With B3LYP, we obtain for KBiSe2 (R-3m, #166) (on the r2SCAN+rVV10 structure) a theoretical energy band gap of 2.15 eV. Experimentally, it has a band gap of 1.09 eV (powder, diffuse reflectance).

With HLE17, we obtain for Rb2Cu2TiS4 (P42/mcm, #132) (on the r2SCAN structure) a theoretical energy band gap of 1.93 eV. Measurements on Rb2Cu2TiS4 (P42/mcm) find a band gap of 2.19 eV (optical absorption).

Calculations on spinel MnFe2O4 (Fd-3m, #227) with HSE06+D3 (remark: D3 may have made this false) yield a theoretical energy band gap of 1.56 eV. In experiments on MnFe2O4 (Fd-3m), the band gap is 1.5 eV (nanostructure, 6 nm, diffuse reflectance).

Calculations on alpha-CdSO4 (Pmn21, #31) with LAK yield a theoretical energy band gap of 3.89 eV.

Calculations on Cs3Bi2Br9 (P-3m1, #164) with HSE06+D3 yield a theoretical energy band gap of 3.13 eV. In the lab, Cs3Bi2Br9 (P-3m1) shows an optical gap of 2.62 eV (powder, absorption edge).

With PBE0, we obtain for Ba4Ge3S9Cl2 (P63) (on the r2SCAN+rVV10 structure) a theoretical energy band gap of 4.49 eV. In experiments on Ba4Ge3S9Cl2 (P63), the band gap is 2.91 eV (hexagonal).

With PBE0, we obtain for Ag2In2GeSe6 (Cc) (on the r2SCAN+rVV10 structure) a theoretical energy band gap of 1.99 eV. In the lab, Ag2In2GeSe6 (Cc) shows a band gap of 1.55 eV (300 K, optical absorption edge).

With G0W0@r2SCAN, plus r2SCAN's shift by spin-orbit coupling, we obtain for delta-Y2S3 (P21/m) (on the r2SCAN structure) a theoretical energy band gap of 2.90 eV. Experimentally, Y2S3 (P21/m) has a band gap of 2.58 eV (monoclinic).

With r2SCAN+rVV10, corrected for spin-orbit coupling, we obtain for ferberite (FeWO4) a theoretical energy band gap of 0.45 eV.

Calculations on B1 DyAs with r2SCANh (remark: 4f levels left out) yield a theoretical energy band gap of 0.00 eV.

With QSGW, we obtain for cristobalite-type BPO4 (I-4) (on the r2SCAN structure) a theoretical energy band gap of 12.78 eV.

With B3LYP, we obtain for empressite (AgTe) (remark: it relaxed far from the starting structure) a theoretical energy band gap of 0.78 eV. Measurements on AgTe (Pnma) find a band gap of 0.73 eV (orthorhombic).

Calculations on RbCu2VS4 (Ama2, #40) (on the r2SCAN structure) with r2SCAN0 yield a theoretical energy band gap of 3.02 eV. As measured, RbCu2VS4 (Ama2) has a band gap of 1.45 eV (optical measurement).

With an optimally tuned hybrid, we obtain for zircon-type DyVO4 (on the r2SCAN structure) (remark: 4f levels left out) a theoretical energy band gap of 5.15 eV. In experiments on it, the band gap is 3.65 eV (powder, diffuse reflectance).

With PBE0, we obtain for Cs2AgInCl6 double perovskite (Fm-3m) a theoretical energy band gap of 3.29 eV.

Calculations on CsYTe3O8 (R-3, #148) (on the r2SCAN structure) with DD-RSH-CAM with spin-orbit coupling yield a theoretical energy band gap of 5.80 eV.